Simulation summary

tetragonal Cu4HfTe4 (112) (space group #121), outermost layer Hf, subsurface Te, from the bulk band edges by r²SCAN+rVV10 → ionization potential 3.8 eV
rhombohedral YScN2 (21-34) (space group #166), outermost layer YScN2, subsurface YScN2, from the bulk band edges by hybrid DFT (HSE06) → ionization potential 3.7 eV
manganosite (MnO), (110) face, outermost layer MnO, subsurface MnO, from the bulk band edges by hybrid DFT (HSE06) → ionization potential 4.9 eV
orthorhombic Mg3MoN4 (010) (space group #31), outermost layer Mg2N2, subsurface MgMoN, from the bulk band edges by DFT (r2SCAN) → ionization potential 5.1 eV
orthorhombic Cd2ZnS3 (132) (space group #44), outermost layer S, subsurface Cd2ZnS, from the bulk band edges by DFT (r2SCAN) → ionization potential 6.2 eV
triclinic FeS6F2 (012) (space group #2), outermost layer S, subsurface F, from the bulk band edges by r²SCAN+rVV10 → ionization potential 5.2 eV
orthorhombic perovskite YbCrO3 (010), outermost layer O, subsurface Cr, from the bulk band edges by DFT (r2SCAN) → ionization potential 5.3 eV
orthorhombic BaMoO3 (001) (space group #20), outermost layer BaO3, subsurface Mo, from the bulk band edges by r²SCAN+U → ionization potential 3.1 eV
orthorhombic LaMg2NbN4 (010) (space group #31), outermost layer Mg2N2, subsurface N, from the bulk band edges by DFT (r2SCAN) → ionization potential 4.9 eV
Ta2Ni3S8 (space group Pbam), (100) surface, ending in S over Ni, S, S, Ta and S, from the bulk band edges by hybrid DFT (HSE06) → ionization potential 6.1 eV
monoclinic Rb2U2O7 (010) (space group #14), outermost layer 2 O, subsurface RbUO, from the bulk band edges by hybrid DFT (HSE06) → ionization potential 5.2 eV
beta-Cu2P2O7 (space group C2/m), (110) surface, ending in O over O and Cu, from the bulk band edges by hybrid DFT (HSE06) → ionization potential 8.0 eV
orthorhombic Sr3CaCu4O8 (001) (space group #47), outermost layer CuO, subsurface SrO, CuO and CaO, from the bulk band edges by DFT (r2SCAN) → ionization potential 6.0 eV
monoclinic Ge2SiS4 (100) (space group #14), outermost layer Ge, subsurface S, from the bulk band edges by hybrid DFT (HSE06) → ionization potential 6.1 eV
cubic Cs2AgBiBr6 (110), outermost layer a half layer of Br, subsurface Cs2AgBiBr2, from the bulk band edges by hybrid DFT (HSE06) → ionization potential 6.2 eV [experimental value: Cs2AgBiBr6 (cubic double perovskite, Fm-3m): ionisation energy = 5.75 eV (film, UPS)]
rhombohedral V2Fe3Ge2 (10-11) (space group #160), outermost layer Ge, subsurface Fe, V, Fe, Ge and Fe, from the bulk band edges by hybrid DFT (HSE06) → ionization potential 4.9 eV
huntite-type SmFe3(BO3)4 (11-23), outermost layer O (out of BO), subsurface a half layer of B, Sm, a half layer of O, O, O, a half layer of Fe, BO, 2 O, a half layer of O and Fe, from the bulk band edges by hybrid DFT (HSE06) (remark: 4f levels left out) → ionization potential 7.8 eV
monoclinic Sr2Cu(BO3)2 (001) (space group #14), outermost layer a half layer of Cu, subsurface O, from the bulk band edges by hybrid DFT (HSE06) → ionization potential 6.2 eV
monoclinic Pt2SnSe6 (20-1) (space group #12), outermost layer Se, subsurface 2 Se, from the bulk band edges by hybrid DFT (HSE06) → ionization potential 5.5 eV
monoclinic UH8C14O6 (100) (space group #12), outermost layer O, subsurface 4 H, from the bulk band edges by r²SCAN+rVV10 → ionization potential 6.5 eV
monoclinic La3AsO3 (10-2) (space group #12), outermost layer LaO3, subsurface La, from the bulk band edges by hybrid DFT (HSE06) → ionization potential 2.9 eV
rhombohedral Cs3(B12H12)Br (10-11) (space group #166), outermost layer a half layer of Cs2Br, subsurface H, from the bulk band edges by DFT (r2SCAN) → ionization potential 5.8 eV
triclinic C20H26MnN4O12S2 (1-10) (space group #2), outermost layer H2O (out of CH2O), subsurface 2 O (out of HO2), 2 H, H, 2 H (out of CH2), H (out of H2N), C3O (out of C4O), CS, MnC2H3N2O4 (out of MnC2H4N2O4) and CS, from the bulk band edges by hybrid DFT (HSE06) → ionization potential 6.2 eV
rhombohedral Sc2S3 (10-11) (space group #148), outermost layer a half layer of Sc, subsurface S and S, from the bulk band edges by hybrid DFT (HSE06) → ionization potential 6.2 eV
Heusler Ru2CrGe (111), outermost layer a half layer of Ru, subsurface Cr, from the bulk band edges by hybrid DFT (HSE06) → ionization potential 3.6 eV
rhombohedral HfNb3O6 (10-11) (space group #148), outermost layer O, subsurface O and HfNb, from the bulk band edges by hybrid DFT (HSE06) → ionization potential 4.7 eV
rhombohedral Sc3VO6 (10-11) (space group #148), outermost layer a half layer of V, subsurface O, from the bulk band edges by r²SCAN+U → ionization potential 4.6 eV
orthorhombic Ca5Se4S (010) (space group #71), outermost layer Ca5Se4S, subsurface Ca5Se4S, from the bulk band edges by hybrid DFT (HSE06) → ionization potential 5.2 eV
monoclinic Sn2Nb2O7 (11-1) (space group #12), outermost layer 2 O, subsurface SnNb, from the bulk band edges by DFT (r2SCAN) → ionization potential 6.9 eV
orthorhombic AgCrHfS4 (110) (space group #74), outermost layer a half layer of Ag, subsurface S, from the bulk band edges by DFT (r2SCAN) → ionization potential 5.6 eV
FeVMoO7 (space group P-1), (101) surface, ending in O (out of FeO2) over Mo, 2 O, O, FeO (out of FeO2) and 2 O, from the bulk band edges by hybrid DFT (HSE06) → ionization potential 9.6 eV
ErVO4 (space group I41/amd), (100) surface, ending in O over ErVO2, from the bulk band edges by DFT (r2SCAN) (remark: 4f levels left out) → ionization potential 8.0 eV